Simulation summary

Within r²SCAN, YGe3 [Cmcm] (-1% biaxial strain in the (001) plane) is found to have an average DOS within approximately ±0.2 eV of the Fermi level of 0.290 states/eV per atom, a total energy per atom referenced to zero strain of 2.056 meV atom⁻¹ and a ⟨σ_∥⟩ (tension positive) of -1.592 GPa.
beta-divanadium hydride [C2/m] ((001) in-plane biaxial strain of +1%) was studied in PET-OMAD-S (machine-learned potential), where its total energy per atom referenced to zero strain equals 1.325 meV atom⁻¹ and its ⟨σ_∥⟩ (tension positive) equals 2.249 GPa.
W2MoSi6 [C222] (-1.5% uniaxial strain along [001]) was studied in MACE-MPA-0 (machine-learned potential) (remark: without LO-TO splitting), where its top zone-centre optical mode equals 452 cm-1.
Within PBEsol, ordered In1.5Ga1.5N2Sb [P3m1] is found to have a mass density of 6.681 g/cm^3, an average distance from each atom to its closest neighbor of 2.237 Å, a lattice constant a of 3.311 Å, a lattice constant c of 22.34 Å and a mean bond length between the N site and its 4 nearest neighbours of 2.064 Å.
Within r2SCAN+rVV10, Ge2BiGaTe5 [P3m1] (+3% uniaxial strain along [1-100]) is found to have a uniaxial stress σ (positive in tension) of 0.796 GPa.
Within Stillinger-Weber (force field), Zn2HgS3 [P3m1] ((0001) in-plane biaxial strain of +0.5%) is found to have a cell volume per atom of 21.6 Å³ per atom.
HfZr3O8 [P-4m2] (-1% uniaxial strain along [110]) was studied in PBEsol, where its cell volume per atom equals 11.0 Å³ per atom.
Sn3Ag7Au2 [Amm2] ([010]–[100] shear strain: +2.4%) was studied in PET-OMAD-S (machine-learned potential), where its total energy per atom referenced to zero strain equals 0.370 meV atom⁻¹ and its shear stress σ_s equals 0.332 GPa.
Within PBE+U, Na2Ti7Mn2O19 [C2/m] is found to have a maximum site-projected spin moment of 3.060 μB.
NiMn2SnO6 [R3] (+1.5% biaxial strain in the (0001) plane) was studied in HSE03, where its maximum site-projected spin moment equals 4.368 μB.
Within revPBE, In3ScO6 [R3] (on the lattice of In3GaO6) is found to have a m_e* of 0.28 m0.
Within PBEsol, ordered W0.5Mo0.5Ge0.5Si1.5 [Amm2] ((100) in-plane biaxial strain of +0.5%) is found to have a first-shell Si bond distance (max.) of 2.717 Å and a strain along the (100) plane normal of -0.175 %.
Within PBE, Mn2PbBaO6 [P-6m2] is found to have a m_e* of 0.93 m0.
Within rev-vdW-DF2, zinc silicon nitride (ZnSiN2) [P-6m2] (at a pressure of 3 GPa) is found to have a cell volume per atom of 11.5 Å³ per atom.
ordered InGa0.5Al0.5O3 [P-6m2] ((11-20) in-plane biaxial strain of +1.5%) was studied in HSE06@PBE, where its calculated band gap equals 3.00 eV.
Within WC, cubic perovskite rubidium tin triiodide is found to have a calculated minimum direct band gap of 0.196 eV.
cubic VSrO3 (ε_biax = -1.5% in the (110) plane, all other strains zero) was studied in PBE (remark: doubtful), where its net magnetic moment μ equals 0.06 Bohr magnetons per atom.
In experiments on In0.5Ga0.5P (alloy, F-43m), the band gap is 1.9 eV (298 K, direct, random alloy (disordered Ga/In)). CuAu-ordered In0.5Ga0.5P was studied in GW (G0W0 from PBE), where its calculated band gap equals 1.63 eV.
ordered KTa0.5Nb0.5O3 [R3m] ((0001) in-plane biaxial strain of -1.5%) was studied in rev-vdW-DF2, where its cell volume per atom equals 12.8 Å³ per atom.
BaAl2HfO6 [P4/mmm] was studied in LDA, where its m_e* equals 0.54 m0.
Within PBEsol, Cu3Au-type Ir3V (in the unit cell of VPt3) is found to have an average distance from each atom to its closest neighbor of 2.735 Å and a mean bond length between the Ir site and its 12 nearest neighbours of 2.735 Å.
As measured, NaI (Fm-3m) has a band gap of 5.8 eV. B2 sodium iodide was studied in GW (G0W0 from PBEsol), where its calculated minimum direct band gap equals 4.621 eV.
In the lab, CuI (F-43m) shows a volume of 27.74 Å³/atom (diffraction). cuprous iodide (CuI) [P3m1] was studied in MACE-MPA-0+D3(BJ) (machine-learned potential), where its cell volume per atom equals 25.3 Å³ per atom.
CoWSi2 [P4/mmm] was studied in r²SCAN (remark: doubtful: it includes the strain energy of another functional's geometry), where its formation energy equals 0.01 eV/atom.
Within PBE, PNbO4 [Cmcm] is found to have a lowest zone-center optical phonon frequency (negative if imaginary) of -277.4 cm-1.
In experiments on PbSe (cubic, Fm-3m) at ambient pressure, the band gap is 0.27 eV (300 K). Within LDA, rock-salt PbSe [Fm-3m] (at 1 GPa) is found to have a calculated band gap of 0.00 eV.
ZrGe3O8 [C222] (ε_biax = +1% in the (001) plane, all other strains zero) was studied in PBE, where its calculated band gap equals 2.12 eV.
Within LDA (VWN), SnCu2Ag [R-3m] (at a pressure of 1.5 GPa) is found to have a calculated band gap of 0.00 eV.
A sheet of Ga2SeS (+3% biaxial strain in its plane) was studied in HSE06@PBE, where its CBM depth below vacuum equals 4.15 eV.
orthorhombic MgSiN2 [Pna21] (on the lattice of MnSiN2) was studied in mBJ, where its m_e* equals 0.39 m0.
Within PBE, SnCdO2 [P21/m] is found to have a calculated band gap of 0.60 eV.
ordered Sn0.25Si0.75O2 [C2] was studied in PBE, where its cell volume per atom equals 14.6 Å³ per atom.